DFT results

Cu3Au-type PtNi₃ was studied in PBEsol, where its calculated electronic band gap equals 0.00 eV.
LiInO2 (I41/amd) (+2.4% biaxial strain in the (001) plane) was studied in HSE06@PBE, where its calculated electronic band gap equals 3.36 eV. When unstrained LiInO2 (tetragonal, I41/amd) is measured, the band gap is 4.0 eV (powder, UV-vis diffuse reflectance).
tetragonal BaTiO3 (P4mm) was studied in GW (G0W0 from PBE), where its calculated electronic band gap equals 3.32 eV. Experimentally, BaTiO3 (P4mm) has a band gap of 3.2 eV (tetragonal).
Ge2SbAlTe5 (P3m1) was studied in r2SCAN (remark: doubtful: so small a gap may close between the k-points), where its calculated electronic band gap equals 0.05 eV.